SnBi intermetallic (I-4m2), biaxially strained by +2.4% in the (100) plane by r²SCAN -> lowest optical phonon at the zone centre (negative if imaginary) 44.10 cm⁻¹
W6PtCu intermetallic (Pm-3) by EAM (force field) (remark: without LO-TO splitting) -> highest zone-center phonon frequency 292 cm⁻¹
Mo2Ru3 intermetallic (R-3m) by PW91 -> density of states within about 0.2 eV of the Fermi level 1.249 states/eV per atom
Ti2MoNiSi4 (Pm), +2.25% shear strain between [010] and [001] by MACE-MPA-0 (machine-learned potential) -> energy relative to the unstrained cell 3.016 meV/atom, shear stress 3.055 GPa
MgCdZnTe3 (P3m1) by PET-OMAD-S (machine-learned potential) -> formation energy -0.52 eV per atom
3R-NbS2 (R3m), +2.25% shear strain between [0001] and [11-20] by PBE+D3(BJ) -> density of states within about 0.2 eV of the Fermi level 0.858 states/eV per atom, mean Fermi velocity 2.496 10⁵ m/s, energy relative to the unstrained cell 0.377 meV/atom, shear stress 0.301 GPa
SrSc2HfO6 (Pmc21) by MACE-MPA-0 (machine-learned potential) -> shear modulus (Hill average) 71.02 GPa, Young's modulus (Hill average) 185.1 GPa, Poisson's ratio (Hill average) 0.303, longitudinal speed of sound in a polycrystal 6.448 km/s, transverse speed of sound in a polycrystal 3.429 km/s, elastic Debye temperature 492.5 K
Cu (Fm-3m) by GGA-PBEsol -> transverse speed of sound in a polycrystal 2.547 km/s, elastic Debye temperature 379.1 K [experiment: transverse speed of sound 2320 m/s (A1 (fcc)), Debye temperature 340 K (approximate value)]
Hg2SSe (P4/mmm) by rVV10 -> density 8.922 g/cm³, mean distance to the nearest neighbour 2.876 Å, lattice constant a 4.067 Å, lattice constant c 5.764 Å, shortest distance from Hg to another atom 2.876 Å
InNaO (P4/mmm) by GGA-PBE -> volume 17.5 Å³ per atom
Fe7Co3Pd3Ni intermetallic (P4mm), biaxially strained by +1.2% in the (001) plane by GGA-PBE -> computed band gap 0.00 eV
GaP (gallium(III) phosphide) (R-3m), biaxially strained by +2% in the (11-20) plane by HSE06@PBE -> computed band gap 1.20 eV [experiment: unstrained GaP (phase not stated): band gap 2.34 eV (0 K value listed with Varshni parameters)]
FeCo3PtNi3 intermetallic (P-4m2) by r²SCAN -> density of states within about 0.2 eV of the Fermi level 0.770 states/eV per atom, spin polarisation near the Fermi level -62.53 %, largest spin moment on one atom 2.989 μB
Al3PAs2 (P3m1), +1.5% shear strain between [11-20] and [0001] by DFT-LDA -> hole mass (harmonic mean over directions) 0.278 m_e, energy relative to the unstrained cell 0.572 meV/atom, shear stress 0.570 GPa
NiSi2 (nickel disilicide) (I4/mmm) by GGA-PBEsol -> volume 12.5 Å³ per atom [experiment: NiSi2 (Fm-3m): volume 13.17 Å³/atom (diffraction)]
CHf2N (Pmmn), biaxially strained by -2.4% in the (100) plane by GGA-PBE -> volume 11.8 Å³ per atom
BiO2 (bismuth tetroxide) (P42/mnm), pressurized to 4 GPa by MACE-MPA-0 (machine-learned potential) -> volume 15.4 Å³ per atom [experiment: BiO2 (P21/m) at ambient pressure: volume 23.80 Å³/atom (298 K, diffraction)]
rock-salt niobium monocarbide (Fm-3m) by GGA-PBEsol -> bulk modulus 321 GPa [experiment: bulk modulus 296 GPa]
scandium indium nitride (ScInN2) (I41/amd) by GGA-PBEsol -> mean electron effective mass 0.21 electron masses
Cl3Mg3P (Pm-3m) by GGA-PBEsol -> mean electron effective mass 0.35 electron masses
aluminum gallium oxide (AlGaO3) (Pnma), in the unit cell of ScGaO3 by r2SCAN+rVV10 -> mean electron effective mass 0.26 electron masses
Ag3Cu2NiSn2 intermetallic (Pmm2), biaxially strained by -1.5% in the (001) plane by DFT-LDA -> computed band gap 0.00 eV
gallium aluminum nitride (Ga2AlN3) (Cm) by DFT-LDA -> computed smallest direct gap 2.711 eV [experiment: Ga2AlN3 (alloy, P63mc): band gap 4.09 eV (film, photoluminescence peak)]
V2ReRu (Fm-3m) by vdW-DF-C09 -> volume 13.5 Å³ per atom
ScAlAs2 (I41/amd) by MACE-MPA-0 (machine-learned potential) (remark: without LO-TO splitting) -> highest zone-center phonon frequency 270 cm⁻¹
Co3GeNiSi3 (R3) by GGA-PBE -> volume 11.4 Å³ per atom
scheelite-type samarium(III) arsenate, -1.2% [100] uniaxial strain by GGA-PBEsol -> net magnetic moment 0.83 μB per atom
α-V2O5 (Pmmn), -1.5% biaxial strain in the (100) plane by SevenNet-0 (machine-learned potential) (remark: doubtful: it relaxed to a cell whose proportions differ from the given one's by over 8%) -> volume 14.1 Å³ per atom [experiment: unstrained V2O5 (Pmmn): volume 12.91 Å³/atom (diffraction)]
GeSSe (P3m1) by MACE-MPA-0+D3(BJ) (machine-learned potential) -> elastic constant C44 6.92 GPa, Poisson's ratio (Hill average) 0.311
cubic BaTiO3 (Pm-3m), +3% biaxial strain in the (001) plane by GGA-PBE -> mean electron effective mass 0.64 electron masses [experiment: unstrained BaTiO3 (P4mm): electron mass 6.5 m_e]
tantalum ruthenium oxide (TaRuO4) (P21/c) by GGA-PBEsol -> volume 10.1 Å³ per atom
indium gallium aluminum antimonide (InGa4AlSb6) (R3) by PET-OMat-S+D3(BJ) (machine-learned potential) -> volume 29.9 Å³ per atom